First-principles data

formula & space group & case & theory & remark & result & experiment \\
\hline
CsTiI₃ & Pm3̄m & - & RPBE & - & theoretical band gap 0.0 eV & - \\
VWMoSi₆ & Fmm2 & - & DFT (PBE) & - & lattice constant a 4.526 Å; lattice constant b 7.853 Å; lattice constant c 13.56 Å; density 6.878 g/cm³; mean distance to the nearest neighbour 2.588 Å; shortest distance between two atoms 2.577 Å & - \\
SnSiO₄ & P4̄2₁m & (100) surface plane, slab thickness = 4.4 Å & DFT-LDA & - & theoretical smallest direct gap 2.674 eV & - \\
Mg₂H₂O₃ & P3̄m1 & isolated sheet, number of layers: 1 & PBEsol+D3 & - & electron affinity 1.0 eV & - \\
CrSiTe₃ & R3̄ & - & DFT-LDA & - & theoretical band gap 0.3 eV & band gap 0.4 eV (layered rhombohedral R-3, single crystal, 300 K, UV-visible absorption) \\
Ta3AlC2 & P63/mmc & - & DFT (PBE) & - & density of states within about 0.4 eV of the Fermi level 0.202 states/eV per atom & - \\
Lu2O3 & Ia-3 & neutral Lu vacancy (site 2 of 2), 40-atom cell, O-rich & MACE-MPA-0 (machine-learned potential) & - & formation energy 3.3 eV & - \\
In₃PAsSb & Imm2 & (100) surface plane, slab thickness = 8.7 Å & r²SCAN+rVV10 & - & surface energy 0.6 J/m² & - \\
Nb4P4Se3S & C2 & - & DFT (PBEsol) & - & volume 17 Å³ per atom & - \\
YScAl₂Ga₂N₆ & Pmm2 & - & DFT (PBE) & doubtful: the cell and its end members may not have kept one structure & energy of mixing from YSc3Ga2N6 and YAl3Ga2N6 in the Pmm2 structure 1.566 meV/atom & - \\
cubic CdTe & - & (110) surface plane, slab thickness = 7.0 Å & MACE-MPA-0+D3(BJ) (machine-learned potential) & - & surface energy 0.3 J/m² & - \\
CSi₇ & Cm & (010) surface plane, slab thickness = 7.3 Å & WC & - & density of states within about 0.2 eV of the Fermi level 0.210 states/eV per atom & - \\
fluorite-type Al₂Cu & - & (110) surface plane, slab thickness = 10.1 Å & DFT (PBEsol) & - & work function 4.6 eV & - \\
Mg₂SSe & P3m1 & (112̄0) surface plane, slab thickness = 10.3 Å & SevenNet-l3i5 (machine-learned potential) & - & surface energy 0.5 J/m² & - \\
W2MoSi6 & C2/m & (100) surface, 7.8 Å film & r2SCAN meta-GGA & - & work function 4.6 eV & - \\
In₄Al₂N₄AsP & Cm & - & DFT-LDA & - & formation energy -0.4 eV per atom & - \\